DFT results

Formula, Symmetry, System, measured, Theory, Remark, Result
Sn2Si3C3, Pm, -, -, DFT (r2SCAN), -, volumetric mass density 4.896 g/cc; nearest-neighbor distance averaged over all atoms 1.969 Å; length of lattice vector a 5.009 Å; cell parameter along the b axis 3.137 Å; c 7.746 Å; lattice parameter β (conventional cell) 94.75 degrees
La2Mn2O3S2, I4/mmm, -, -, r2SCAN+rVV10, not the ground state, atomic volume 17 Å^3/atom
C15 TiCr₂, -, under biaxial strain of -3% in the (001) plane, -, DFT (r2SCAN), -, volumetric mass density 6.535 g/cc; nearest-neighbor distance averaged over all atoms 2.480 Å; minimum first-shell distance around Cr 2.340 Å; maximum distance from Cr to its first-shell neighbors 2.417 Å; strain component in the direction normal to (001) 3.301 %
InAlGa2P3As, Pm, -, -, hybrid DFT (HSE06), -, calculated VBM–CBM gap 1.9 eV
SnAs₃ (tin arsenide), Pmm2, -, -, hybrid DFT (HSE06), doubtful, mean magnitude of the group velocity on the Fermi surface 8.975 10⁵ m/s
ordered Hg₀.₂₅Cd₀.₇₅S₀.₅Se₀.₅, Pmm2, using the HgMg₃S₂Se₂ cell parameters, -, evGW@r2SCAN, -, calculated smallest direct gap 1.420 eV
ordered In₀.₂₅Ga₀.₇₅N, Pm, -, "In0.25Ga0.75N (alloy, wurtzite, P63mc): band gap = 2.71 eV (film, spectroscopic ellipsometry)", hybrid DFT (HSE06), -, calculated VBM–CBM gap 2.2 eV
Br2 I1 Li1, R3̄m, -, -, DFT-PBEsol, -, calculated smallest direct gap 0.700 eV
MgCrO₂ (magnesium chromium oxide), P4/mmm, -, -, DFT-PBEsol, not the ground state, elastic constant C12 60.34 GPa; elastic constant C13 104.2 GPa; elastic constant C33 240.3 GPa; elastic constant C44 89.43 GPa; maximum spin magnetic moment on a single atom 3.108 μ_B; Poisson's ratio (Voigt–Reuss–Hill average) 0.259
GaAl₂N₃ (gallium aluminum nitride), Imm2, under biaxial strain of -1% in the (001) plane, -, DFT (r2SCAN), -, energy relative to the unstrained structure 2.080 meV per atom; average in-plane stress (σ_xx + σ_yy)/2 (tensile > 0) -3.012 GPa
intermetallic RuRh₃Ga₄, P4/mmm, -, -, HSE12, -, atomic volume 13 Å^3/atom
intermetallic W₂Ru₃Ir₃, P6̄m2, -, -, PET-OMat-S (machine-learned potential), -, atomic volume 14 Å^3/atom